1. lanthanum lutetium oxide(11-20) surface [P3m1], 7.5 Å slab: hybrid DFT (HSE06) theoretical smallest direct gap 4.149 eV [expt.: LaLuO3 (Pnma): optical gap 5.6 eV (at an unstated temperature, on a single crystal)]
2. keatite (silica) [P4$_{3}$2$_{1}$2]: HISS theoretical widest gap near the Fermi level 8.659 eV, theoretical gap between filled and empty levels 8.659 eV [expt.: SiO2 (amorphous, fused silica): band gap 9.0 eV (298 K)]
3. Ce$_{2}$Si$_{7}$ [Cmmm], In-on-Si substitution (4-fold site), 1-in-28 replacement: hybrid DFT (HSE06) density of states within about 0.4 eV of the Fermi level 0.564 states/eV per atom
4. Zn$_{2}$HfO$_{4}$ [Pbam]: DFT (r2SCAN) hole mass (harmonic mean over directions) 1.392 m_e, median energy of the optical transitions 9.227 eV
5. Mg$_{2}$RhAl$_{4}$Ge$_{2}$ [C2/m], neutral Ge vacancy, 36-atom supercell, referenced to the pure elements: mBEEF (remark: doubtful: it includes the strain energy of another functional's geometry) defect formation energy 1.6 eV
6. BaCoS$_{2}$O$_{8}$ [R-3], neutral Co vacancy, supercell size: 48 atoms: r²SCAN+rVV10 net spin moment of the cell 11 μB, largest spin moment on one atom 2.974 μB
7. Mo$_{4}$SSe$_{3}$Te$_{4}$ [P1], neutral Mo vacancy (next to 2 S, 2 Se and 2 Te), 24-atom supercell, referenced to the pure elements: rVV10 (remark: doubtful: it relaxed to a cell whose proportions differ from the given one's by over 8%) defect formation energy 3.6 eV
8. In$_{5}$Ga$_{3}$As$_{8}$ [Pm], P-on-As substitution (site 4 of 8), 1-in-16 replacement: r²SCAN+D3(BJ)-ATM theoretical widest gap near the Fermi level 0.347 eV, theoretical gap between filled and empty levels 0.347 eV
9. Cs$_{3}$RbAg$_{2}$PAs [Pm]: hybrid DFT (HSE06) energy of formation -0.4 eV per atom
10. YCoAl$_{5}$ [P4/mmm], neutral Y vacancy, supercell size: 28 atoms: hybrid DFT (HSE06) density of states within about 0.4 eV of the Fermi level 0.282 states/eV per atom
11. M'-yttrium tantalate, Ir-on-Y substitution, 1-in-4 replacement: DFT (LDA) (remark: doubtful: it includes the strain energy of another functional's geometry) substitution energy 9.8 eV
12. NbVO$_{5}$(010) surface [P2$_{1}$/m], 7.4 Å slab: vdW-DF (remark: doubtful: it includes the strain energy of another functional's geometry) surface energy 0.6 J/m²
13. NbRu$_{2}$Ni [P4/mmm], Ti-on-Nb substitution, 1-in-8 replacement: DFT-PBEsol substitution energy -0.3 eV
14. Cs$_{3}$RbCd$_{2}$Pb$_{2}$ [Pm], neutral Pb vacancy (site 2 of 2), supercell size: 32 atoms: DFT (r2SCAN) mean outward shift of the defect site's first shell of neighbours -0.152 Å, largest shift of a host atom 0.402 Å
15. Pb$_{3}$ZnSSe$_{3}$ [Amm2]: GAM (remark: doubtful: it relaxed to a cell whose proportions differ from the given one's by over 8%) energy of formation -0.4 eV per atom
16. MnPd5Bi [P4/mmm], neutral Pd vacancy (10-fold site), 28-atom cell: DFT (r2SCAN) density of states within about 0.4 eV of the Fermi level 0.409 states/eV per atom, spin polarisation near the Fermi level 9.68 %, net spin moment of the cell 18.81 μB, largest spin moment on one atom 4.347 μB
17. Sc$_{5}$BiSb$_{3}$Te [Cm]: DFT (r2SCAN) density of states within about 0.4 eV of the Fermi level 0.315 states/eV per atom, energy of mixing from Sc5Bi4Te and Sc5Sb4Te in the I4/m structure 0.696 meV/atom
18. Cd$_{4}$HgS$_{2}$Se$_{3}$(11-20) surface [R3m], 6.4 Å slab: DFT (r2SCAN) surface energy 0.4 J/m²
19. Sc$_{2}$AlNbO$_{7}$ [Cm], neutral O vacancy (site 4 of 5), supercell size: 33 atoms: DSH (remark: doubtful) theoretical widest gap near the Fermi level 3.963 eV
20. Sr$_{2}$Rh(311) surface [Fm-3m], 10.9 Å slab: WC (remark: doubtful: the cells may differ in a second way, such as a distortion that only some of them made, so their differences needn't come from the stated change) work function 2.4 eV
21. SrCo$_{4}$O$_{8}$ [R-3m]: AM05 density of states within about 0.4 eV of the Fermi level 0.788 states/eV per atom, spin polarisation near the Fermi level -45.32 %, largest spin moment on one atom 0.429 μB
22. Ga$_{2}$SiS(110) surface [I-42d], 7.8 Å slab: hybrid DFT (HSE06) surface energy 0.7 J/m²
23. Pt5NiGeSi2 [C2]: hybrid DFT (HSE06) density of states within about 0.4 eV of the Fermi level 0.252 states/eV per atom
24. tribarium silicate [I4/mcm], Ti-on-Ba substitution (8-fold site), 1-in-12 replacement: DFT (r2SCAN) substitution energy 2.6 eV
25. SrMgAg$_{5}$(100) surface [I-4m2], 10.8 Å slab: MS-B86bl (remark: doubtful: it includes the strain energy of another functional's geometry) surface energy 0.8 J/m²
26. Nb$_{4}$BSi [P4/mcc], W-on-Nb substitution, 1-in-16 replacement: optB88-vdW (remark: doubtful: it includes the strain energy of another functional's geometry) substitution energy 0.4 eV
27. bandylite (H$_{4}$CuBO$_{4}$Cl), Al-on-B substitution, 1-in-4 replacement: r²SCAN+D3(BJ) theoretical widest gap near the Fermi level 2.910 eV, theoretical gap between filled and empty levels 0.975 eV
28. Hf$_{2}$CuGe$_{2}$(100) surface [C2/m], 8.9 Å slab: hybrid DFT (HSE06) theoretical band gap 0.0 eV
29. URh2Ge2 [Cmme]: DFT (r2SCAN) (remark: not the ground state) density of states within about 0.4 eV of the Fermi level 0.938 states/eV per atom, spin polarisation near the Fermi level 50.73 %, largest spin moment on one atom 2.365 μB
30. PtPd$_{3}$Cu$_{3}$ [R-3], neutral Pd on the Pt site, supercell size: 28 atoms: hybrid DFT (HSE06) density of states within about 0.4 eV of the Fermi level 0.557 states/eV per atom
31. GeO2 [Pnma], (100) surface, 7.2 Å film: GW (G₀W₀@r²SCAN) theoretical smallest direct gap 5.654 eV [expt.: bulk GeO2 (rutile, P42/mnm): band gap 4.68 eV]
32. W$_{6}$Ni$_{7}$(10-11) surface [R-3m], 12.1 Å slab: DFT-PBEsol surface energy 3.4 J/m²